r²SCAN gives Ca3BaSe4 (P4/mmm) (at 8 GPa) (remark: without LO-TO splitting) a maximum zone-center phonon frequency (no LO-TO splitting) of 276 1/cm.

HSE06 predicts that LaBaNO (R3m) (remark: without LO-TO splitting) has a maximum zone-center phonon frequency (no LO-TO splitting) of 459 1/cm.

HSE06 predicts that Sc2Ru3Ga (Cmmm) (remark: without LO-TO splitting) has a maximum zone-center phonon frequency (no LO-TO splitting) of 271 1/cm.

bond-order (force field) predicts that zinc telluride (P6422) (+4.5% shear strain between [0001] and [1-100]) (remark: doubtful: it relaxed to a cell whose proportions differ from the given one's by over 8%; without LO-TO splitting) has a maximum zone-center phonon frequency (no LO-TO splitting) of 252 1/cm. Measurements on unstrained ZnTe (zinc blende, F-43m) find a highest zone-centre phonon of 177 cm⁻¹ (single crystal, 300 K, off-resonance Raman).

GGA-PBEsol predicts that delta-Ni2Al3 (P-3m1) (+2.25% shear strain between [0001] and [11-20]) (remark: without LO-TO splitting) has a maximum zone-center phonon frequency (no LO-TO splitting) of 385 1/cm.

GGA-PBEsol predicts that GaMn2Ti (Fm-3m) (-1.2% biaxial strain in the (001) plane) (remark: without LO-TO splitting) has a maximum zone-center phonon frequency (no LO-TO splitting) of 299 1/cm.

MACE-MPA-0 (machine-learned potential) predicts that bismuth oxytelluride (I4/mmm) (remark: without LO-TO splitting) has a maximum zone-center phonon frequency (no LO-TO splitting) of 398 1/cm.

LDA gives Al3InP2Sb2 (Cm) (remark: without LO-TO splitting) a maximum zone-center phonon frequency (no LO-TO splitting) of 394 1/cm.

r2SCAN+rVV10 gives PbGeCl2I2 (P-1) (on the lattice of SnPbCl2I2) (remark: without LO-TO splitting) a maximum zone-center phonon frequency (no LO-TO splitting) of 286 1/cm.

r2SCAN+D3(BJ) predicts that LiBSe2 (I-42d) (remark: without LO-TO splitting) has a maximum zone-center phonon frequency (no LO-TO splitting) of 615 1/cm.

MACE-MPA-0 (machine-learned potential) predicts that AlMg2Li3Y3La3 (Imm2) (on the lattice of La3Y3Zn3Mg2Al) (remark: without LO-TO splitting) has a maximum zone-center phonon frequency (no LO-TO splitting) of 272 1/cm.

r2SCAN+D4 predicts that Ag3RbTe2 (P-3m1) (remark: without LO-TO splitting) has a maximum zone-center phonon frequency (no LO-TO splitting) of 227 1/cm.